DFT results

Within LDA, YCrGa5 in P4/mmm (spins ferromagnetic) is found to have a mean density of states in a window of roughly ±0.4 eV centred on EF of 0.464 states/eV per atom, a spin polarization near EF of -12.14 % and a max. atomic spin moment ms of 1.929 μB.
Within r²SCAN, 2H-YCuO2 in P6_3/mmc, No. 194 (-4.5% biaxial strain in the (0001) plane) is found to have a mean atomic volume of 14.4 Å3/atom.
Within MS2, NaAlO2 (sodium aluminate) in P6_3/mmc, No. 194 is found to have a calculated lowest direct bandgap of 1.953 eV.
Within r²SCAN, Sc2SbSe in R-3m, No. 166 (-1.2% biaxial strain in the (11-20) plane) is found to have a mean atomic volume of 22.5 Å3/atom.
RuAgCo in P3m1, No. 156 was studied in LDA, where its calculated VBM–CBM gap equals 0.00 eV.
Ba5SnS6 in C2/m was studied in Hartree-Fock, where its calculated VBM–CBM gap equals 7.82 eV.
Within HSE06, Ta2CrOs in P4/mmm, No. 123 is found to have a mean density of states in a window of roughly ±0.2 eV centred on EF of 0.187 states/eV per atom, a Fermi-surface average of vF of 5.155 10⁵ m/s, a Voigt–Reuss–Hill shear modulus of 137.7 GPa, a Young's modulus (Voigt–Reuss–Hill average) of 355.2 GPa, a second-order elastic constant C11 of 537.9 GPa and a second-order elastic constant C12 of 149.3 GPa.
TiMnIrRu in P4/nmm was studied in r²SCAN, where its ρ_calc equals 11.51 g/cm^3 and its mean distance to the closest neighbouring atom equals 2.643 Å.
Ni2AgS4 in P2/m (-0.8% biaxial strain in the (001) plane) was studied in PBEsol, where its mean density of states in a window of roughly ±0.4 eV centred on EF equals 0.419 states/eV per atom, its ΔE vs. the undeformed cell equals 0.952 meV/atom and its avg. in-plane stress (+ = tension) equals -0.882 GPa.
Within LDA, Na2TlBr3 in Immm, No. 71 (remark: doubtful: it includes the strain energy of another functional's geometry) is found to have a formation enthalpy of -1.49 eV/atom.
AgPO3 (silver metaphosphate) in R-3, No. 148 was studied in LDA, where its me* equals 0.40 m0.
Within r²SCAN, W4IrPt3 in Fmm2, No. 42 (+0.8% uniaxial strain along [010]) is found to have a mean density of states in a window of roughly ±0.2 eV centred on EF of 0.510 states/eV per atom, a ΔE vs. the undeformed cell of 1.695 meV/atom and a uniaxial stress (+ tensile, − compressive) of 4.413 GPa.
Within MGGAC, Rb2PdH6 in Fm-3m, No. 225 (+0.5% biaxial strain in the (001) plane) is found to have a calculated lowest direct bandgap of 4.285 eV.
MnFe5PtCo in Amm2, No. 38 was studied in r²SCAN, where its mean density of states in a window of roughly ±0.2 eV centred on EF equals 0.410 states/eV per atom, its spin polarization near EF equals -30.07 % and its max. atomic spin moment ms equals 3.263 μB.
Within rev-vdW-DF2, VTe2 (vanadium ditelluride) in P6_3mc, No. 186 is found to have a mean atomic volume of 25.1 Å3/atom. Experimentally, VTe2 (C2/m) has a volume of 24.47 Å³/atom (diffraction).
C2H8N4O3 in P21/c (at 1 GPa) was studied in rVV10, where its me* equals 1.62 m0.
Within PBEsol, Mn3Pt4Ni4 in Immm (-0.75% biaxial strain in the (001) plane) (remark: not the ground state) is found to have a mean density of states in a window of roughly ±0.4 eV centred on EF of 1.333 states/eV per atom, a spin polarization near EF of 13.04 %, a max. atomic spin moment ms of 3.118 μB, a ΔE vs. the undeformed cell of 1.452 meV/atom and an avg. in-plane stress (+ = tension) of -2.519 GPa.
Within PBEsol, ordered LiIn0.5Ga0.5SeTe in P1, No. 1 is found to have an a-axis lattice constant of 7.337 Å, a b-axis length of 7.344 Å, a unit-cell parameter c of 8.654 Å, a ρ_calc of 4.626 g/cm^3 and a mean distance to the closest neighbouring atom of 2.522 Å.
Ta2NbW5 in Cmmm, No. 65 was studied in HSE06, where its mean density of states in a window of roughly ±0.4 eV centred on EF equals 0.468 states/eV per atom.
Within PBEsol, Ta5WNb6 in Immm, No. 71 (remark: without LO-TO splitting) is found to have an ω_max(Γ) of 208 1/cm.
Within PBEsol, Mn3FePb2F12 in C2, No. 5 is found to have a mean atomic volume of 15.2 Å3/atom.
ordered Ge0.125Si0.875 in R-3m, No. 166 was studied in LDA+SOC, where its mean density of states in a window of roughly ±0.2 eV centred on EF equals 0.443 states/eV per atom.
Within HSE06, TaO2 (tantalum dioxide) in I4_1/a, No. 88 (+4.5% shear strain between [110] and [001]) (remark: without LO-TO splitting) is found to have an ω_max(Γ) of 839 1/cm.
AgInTe2 (silver indium telluride) in I-42d, No. 122 was studied in HSE12, where its calculated lowest direct bandgap equals 1.252 eV. Experimentally, it has a smallest direct gap of 1.12 eV (300 K, absorption).
ordered Sn1.5SiGe0.5N4 in Cm, No. 8 (at 2.5 GPa) was studied in r²SCAN (remark: without LO-TO splitting), where its ω_max(Γ) equals 903 1/cm.
Within BEEF-vdW, Ru2Ag2Co in R3m, No. 160 is found to have a magnetic moment per atom of 0.29 Bohr magnetons per atom.
ordered Hf3Al0.5Ga0.5 in P-6m2, No. 187 was studied in SevenNet-0 (machine-learned potential), where its minimum optical phonon frequency ω_min at the Γ point (imaginary modes negative) equals 16.46 1/cm.
Sr3Sc2TiO9 in P-3m1 was studied in vdW-DF2 (remark: doubtful: it includes the strain energy of another functional's geometry), where its formation enthalpy equals -3.32 eV/atom.
Within PBEsol, Rh2Ni3 in Immm, No. 71 (-1.5% biaxial strain in the (001) plane) is found to have a maximum first-shell bond length around nickel of 2.639 Å and a strain perpendicular to the (001) plane of 1.602 %.
Ba2CdWO6 in Fm-3m (on the lattice of Ba2MnWO6) was studied in PBEsol, where its minimum optical phonon frequency ω_min at the Γ point (imaginary modes negative) equals -125.7 1/cm.
Within PBEsol, Ru2Co4Cu in R3m, No. 160 is found to have a mean atomic volume of 11.5 Å3/atom.
B2NP in Pmma was studied in PET-MAD-S 1.6+D3(BJ) (machine-learned potential), where its formation enthalpy equals -0.30 eV/atom.